Computed values

According to MS-B86bl, BaCaAu2Ag2 [#164] (external pressure of 8 GPa) has a computed VBM–CBM gap of 0.00 eV.

At the PBEsol level, Ba2IrZnO6 [#225] (external pressure of 3 GPa) (remark: not the ground state) shows a spin polarization ratio near the Fermi energy of 33.40 %.

According to DD-RSH-CAM, Li2MgSnSe4 [#82] has a computed VBM–CBM gap of 3.44 eV. In experiments on Li2MgSnSe4 (orthorhombic diamond-like, Pmn21), the band gap is 2.62 eV (powder, 300 K, UV-vis-NIR diffuse reflectance).

According to SCAN+rVV10, HfZr2S2Se2Te2 [#8] has a density of electronic states g(E) within roughly 0.4 eV on either side of the Fermi level of 0.176 states/eV per atom and an energy of mixing ΔE_mix (reference states: Hf3S2Se2Te2 and Zr3S2Se2Te2, both in space group C2/m) of -3.726 meV/atom.